First-principles data

tetragonal calcium cobalt nitride (CaCoN) (P4/nmm, no. 129) by r2SCAN → calculated band gap 0.00 eV
VMn2 (I4/mmm) by r2SCAN → calculated band gap 0.00 eV
orthorhombic Ag₂Tl₂ICl₃ (Fmm2, no. 42) by HSE06 → calculated band gap 2.43 eV
trigonal lithium yttrium nickel antimonide (Li₃Y₂Ni₂Sb₃) (P3m1, no. 156) by HSE06 → calculated band gap 0.00 eV
orthorhombic cesium palladium arsenide (Cs₂PdAs₂) (Cmcm, no. 63) by DD-r²SCANH with spin-orbit coupling → calculated band gap 1.72 eV
hexagonal potassium vanadium chloride (KVCl₃) (P6₃/mmc, no. 194) by PBE+U → calculated band gap 3.26 eV
Nb5Co9Ga3Ge2 (P-4) by r2SCAN → calculated band gap 0.00 eV
cubic lithium copper telluride (LiCuTe) (F-43m, no. 216) by HSE06 → calculated band gap 1.98 eV
rhombohedral Sb₂TeSe₂ (R3m, no. 160) by r²SCAN+rVV10 → calculated band gap 0.55 eV
BaMg(BF4)F3 (R-3) by r2SCAN → calculated band gap 8.53 eV
trigonal sodium indium vanadium chloride (NaInV₂Cl₆) (P312, no. 149) by r2SCAN → calculated band gap 1.98 eV
orthorhombic lutetium tantalum nitride (LuTaN₃) (Pbam, no. 55) by HSE06 → calculated band gap 1.98 eV
tetragonal potassium nickel cobalt fluoride (K₂NiCoF₆) (P4/mmm, no. 123) by r²SCAN+U → calculated band gap 3.90 eV
hexagonal rubidium yttrium telluride (RbYTe₂) (P6₃/mmc, no. 194) by HSE06 → calculated band gap 2.04 eV
rhombohedral Bi₂SF₄ (R-3m, no. 166) by G0W0 with spin-orbit coupling → calculated band gap 2.86 eV
tetragonal Mn₂Rh intermetallic (I4/mmm, no. 139) by r2SCAN → calculated band gap 0.00 eV
trigonal Si₄BC₄S (P-3m1, no. 164) by HSE06 → calculated band gap 1.77 eV
monoclinic sodium silver chloride (NaAgCl₄) (P2₁/c, no. 14) by DD-r²SCANH with spin-orbit coupling → calculated band gap 3.13 eV
tetragonal potassium sodium indium telluride (KNaIn₂Te₄) (I422, no. 97) by r2SCAN → calculated band gap 1.20 eV
tetragonal potassium platinum telluride (KPt₂Te₂) (I4/mmm, no. 139) by PBE → calculated band gap 0.00 eV
tetragonal CsAuGa intermetallic (I-42m, no. 121) by r2SCAN → calculated band gap 0.41 eV
monoclinic Li₄CoO₅ (C2/m, no. 12) by r²SCAN+U → calculated band gap 0.70 eV
trigonal palladium ditelluride (P-3m1, no. 164) by PBE → calculated band gap 0.00 eV; vs experiment: band gap = 0 eV (a metal, no gap)
K3BeF5 (P-43m) by HSE06 → calculated band gap 7.87 eV